When K2Fe3O6 (space group #2) is calculated with r²SCAN+U, the mass density is 3.89 g/cc. We ran DFT (r2SCAN) on NiMoN2 (space group #194) and found that its formation enthalpy is -0.3 eV atom⁻¹. We ran DFT (r2SCAN) on chalcopyrite-type ZnGeP2 and found that its cell volume per atom is 20 Å3/atom. Experimentally, it has a volume of 20.05 Å³/atom (diffraction). When Sr3TeS2 (space group C2/m) is calculated with DFT (r2SCAN), the magnetization M is 0.0 μB per atom. We ran r²SCAN+U on TiVO4 (space group #65) and found that its formation enthalpy is -2.8 eV atom⁻¹. When ScRu2Al (space group #225) is calculated with DFT (r2SCAN), the cell volume per atom is 15 Å3/atom. We ran evGW0 on anhydrite (CaSO4) (space group Cmcm) and found that its calculated E_gap is 10.1 eV. When BiGeTe3 (space group #148) is calculated with r²SCAN+D4, the cell volume per atom is 34 Å3/atom. We ran DFT (r2SCAN) on SrZn (space group #62) and found that its cell volume per atom is 31 Å3/atom. When Pd3PtPb2Bi2 (space group #8) is calculated with DFT (r2SCAN), the cell volume per atom is 21 Å3/atom. When Li4TiS4 (space group #186) is calculated with r²SCAN+D4, the cell volume per atom is 18 Å3/atom. When Ca5Ge3 (space group #140) is calculated with DFT (PBE), the mass density is 3.13 g/cc, the energy above the lowest-energy combination of other phases is -1 meV/atom, the cohesive energy Ec is 3.22 eV atom⁻¹ and the N(EF) is 0.43 per eV per atom. When it is measured, the density is 3.16 g/cm³ (Cr5B3 type, single crystal, X-ray density). We ran DFT (r2SCAN) on ScTi6Ge (space group #187) and found that its formation enthalpy is -0.1 eV atom⁻¹. When Rb2KBF6 (space group Fm-3m) is calculated with hybrid DFT (HSE06), the magnetization M is 0.0 μB per atom. We ran DFT (r2SCAN) on KAg3Cd(CN)6 (space group #149) and found that its mass density is 3.10 g/cc, its energy above the lowest-energy combination of other phases is 310 meV/atom and its cohesive energy Ec is 4.79 eV atom⁻¹. When Tl4NiOF4 (space group #129) is calculated with r²SCAN+U, the cell volume per atom is 20 Å3/atom. We ran hybrid DFT (HSE06) on NaN5 (space group #8) and found that its calculated minimum direct band gap is 7.29 eV, its mass density is 1.94 g/cc and its energy above the lowest-energy combination of other phases is 134 meV/atom. We ran DFT (PBE) on ScZn12 (space group I4/mmm) and found that its formation enthalpy is -0.1 eV atom⁻¹. We ran r²SCAN+rVV10 on CeBi3O4Br4 (space group Pmm2) and found that its cell volume per atom is 21 Å3/atom. When orthorhombic YMnO3 (space group #62) is calculated with r²SCAN+U, the maximum magnetic moment on an individual atom is 3.35 Bohr magnetons, the magnetization is 0.82 T and the energy of the lowest non-ferromagnetic order relative to the ferromagnetic state is 4.5 meV per magnetic atom. Experiment gives it an ordered moment of 3.1 μB (orthorhombic, for Mn, helical magnetic structure, neutron diffraction). Experiment gives YMnO3 (hexagonal, P63cm) a saturation moment per atom of 0.04 μB (in a saturating field, average per Mn over oxygen-deficient strained film on Al2O3 with coexisting ferromagnetic and antiferromagnetic regions, SQUID magnetometry). When AgBiI4 (space group #74) is calculated with r²SCAN+rVV10, the magnetization M is 0.0 μB per atom. We ran DFT (r2SCAN) on ScAl4CON3 (space group #160) and found that its calculated E_gap is 0.0 eV. We ran DFT (r2SCAN) on MgOsSn4 (space group I4/mcm) and found that its magnetization M is 0.0 μB per atom. We ran DFT (r2SCAN) on Y3Sn2Si (space group #12) and found that its mass density is 5.76 g/cc, its energy above the lowest-energy combination of other phases is 32 meV/atom, its cohesive energy Ec is 4.76 eV atom⁻¹ and its N(EF) is 0.50 per eV per atom.